Calculated properties

ordered PbSn0.5Ge0.5 in P-4m2, no. 115, -2% uniaxial strain along [110]
functional: LAK
density of electronic states g(E) within roughly 0.2 eV on either side of the Fermi level: 0.202 states/eV per atom
average vF: 6.361 10⁵ m/s
strain energy per atom: 1.124 meV/atom
uniaxial stress σ (positive in tension): -0.514 GPa

Ba2CuTe3 in P-6, no. 174
functional: LAK
density of states at the Fermi level: 1.362 states/eV per atom

KFeSiO4 in Pna21, no. 33
functional: PBE+U
lattice parameter along the a axis: 8.694 Å
b lattice parameter: 9.422 Å
lattice parameter c: 5.491 Å
experiment: a = 8.58 Å (powder X-ray diffraction, on the paper's own axes)

ordered PbSe0.5Te0.5 in R-3m, no. 166
functional: PET-OMat-S (machine-learned potential)
B0: 45 GPa

1T-PdTe2, at 1.5 GPa
functional: rVV10
mean atomic volume: 25.6 Å³/atom
experiment: PdTe2 (P-3m1) at ambient pressure: volume 23.90 Å³/atom (113 K, diffraction)

VSiC2 in P63mc
functional: vdW-DF-cx
density of electronic states g(E) within roughly 0.2 eV on either side of the Fermi level: 0.495 states/eV per atom

CuAu-I ordered In0.5Ga0.5As in P-4m2, no. 115
functional: PET-OMat-S (machine-learned potential)
mean atomic volume: 26.7 Å³/atom

Ba2ZrTiO6 in Pmm2
functional: DFT-PBEsol
longest Ti bond length in the first coordination shell: 2.057 Å

ScB2N3 in C2/m, no. 12
functional: rev-vdW-DF2
mean atomic volume: 10.8 Å³/atom

Au2O3 in Fdd2, no. 43
functional: LAK
calculated direct gap Eg,dir: 1.513 eV

ScGeSbS4 in Cmme, no. 67
functional: PET-OMat-S (machine-learned potential)
mean atomic volume: 22.2 Å³/atom

TiRuO4 in P-421m, +1% uniaxial strain along [001]
functional: DFT-PBE
density of electronic states g(E) within roughly 0.4 eV on either side of the Fermi level: 0.531 states/eV per atom
strain energy per atom: 0.573 meV/atom
uniaxial stress σ (positive in tension): 1.693 GPa